First-principles data

Formula	Symmetry	Case	Theory	Theoretical band gap [eV]	experiment
Cd$_{5}$Hg$_{2}$S$_{7}$	#160	-	DFT-PBEsol	0.35	-
cubic titanium(IV) sulfide	-	-	MN15	1.68	TiS2 (P-3m1): band gap = 0.3 eV (give or take 0.1, an indirect gap, at an unstated temperature, by angle-resolved photoemission, on a nearly stoichiometric sample)
InGaS3	Cmc21	+2.4% biaxial strain in the (010) plane	PBEsol+D3	1.38	unstrained InGaS3 (P61): band gap = 2.73 eV (imaging spectroscopic ellipsometry)
Zr$_{4}$SSe$_{6}$Te	#156	-	r2SCAN+D3(BJ)	0.00	-
Y4Zn4AlPb	P4/m	-2.4% biaxial strain in the (100) plane, other dimensions held	hybrid DFT (HSE06)	0.00	-
LiCd$_{2}$InTe$_{4}$	#121	-	DD-r2SCANH	2.26	-
Mo$_{6}$Al$_{7}$	#166	+1% uniaxial deformation along [0001]	hybrid DFT (HSE06)	0.00	-
C2Cl6Zn	P21/c	at 2 GPa	HSE06+D3	4.66	-
Zr4InBi	Cmmm	+3% biaxial strain in the (100) plane, other dimensions held	DFT-PBEsol	0.00	-
Zn$_{2}$Pd$_{6}$B	#225	in the Mg$_{2}$Pd$_{6}$B lattice	rVV10	0.00	-
SnPb$_{4}$S$_{2}$Te$_{3}$	#107	+1.6% biaxial strain parallel to (001)	DFT (r2SCAN)	0.36	-
Ge3Si2C	Cm	at 6 GPa	DFT (r2SCAN)	0.00	-
BaBi2HfO6	R3	on the lattice of SrBi2HfO6	hybrid DFT (HSE06)	4.05	-
Mg$_{2}$HgZn$_{2}$Se$_{5}$	#119	-	DFT-PBEsol	0.88	-
ZnTiF$_{6}$ (zinc hexafluorotitanate)	#225	at p = 8 GPa	hybrid DFT (HSE06)	6.61	-
Pb$_{8}$Cd$_{2}$SeS$_{5}$Te$_{4}$	#8	-	DFT (r2SCAN)	0.94	-